At the revPBE level, rocksalt europium telluride (Fm-3m, #225) shows an atomic volume of 36.4 A^3/atom. In experiments on it, the volume is 35.68 Å³/atom (diffraction). At the DFT (r2SCAN) level, LaVI5O16 (P21/c) shows a net magnetization of 0.04 Bohr magnetons per atom. At the LC-ωPBE level, K2Mn(SO4)2·2H2O (P-1) (on the r2SCAN+U structure) shows a calculated E_gap of 11.50 eV. At the HSEsol level, defect chalcopyrite mercury thiogallate (I-4, #82) shows an atomic volume of 22.1 A^3/atom. As measured, it has a volume of 22.21 Å³/atom (diffraction).